Simulation summary

Formula & Space group & Case & Method & Remark & Result & measured \\
\hline
TiNbO$_4$ & Imm2 & - & SevenNet-0 (machine-learned potential) & - & shear modulus (Hill average) 14.81 GPa; Young's modulus (Hill average) 42.17 GPa; Poisson's ratio (Hill average) 0.423; longitudinal speed of sound in a polycrystal 6.061 km/s; transverse speed of sound in a polycrystal 2.207 km/s; elastic Debye temperature 281.5 K & - \\
SrPbSi2O6 & P4/mmm & - & MACE-MPA-0 (machine-learned potential) & - & formation energy -2.38 eV/atom & - \\
SnSe & - & nanosheet, constrained to the GeSe lattice & PBEsol & - & electron affinity 3.21 eV & - \\
Ta$_3$NbO$_{10}$ & Pm & - & PBEsol & - & calculated smallest direct gap 2.388 eV & - \\
Cu$_2$InAlO$_4$ & C2/m & -1.6% [010] uniaxial strain & LDA & - & energy relative to the unstrained cell 1.857 meV/atom; uniaxial stress, positive in tension -3.050 GPa & - \\
V$_3$RuCo$_2$Si$_3$ & Imm2 & +2.4% equibiaxial strain in (001) & PBEsol & - & volume 14.2 Å³/atom & - \\
δ-WN & - & - & r2SCAN & - & bulk modulus 401 GPa & bulk modulus = 342 GPa (powder, hydrostatic volume compression) \\
LuBiAl2O6 & Fm-3m & - & MACE-MPA-0 (machine-learned potential) & without LO-TO splitting & highest zone-center phonon 835 cm-1 & - \\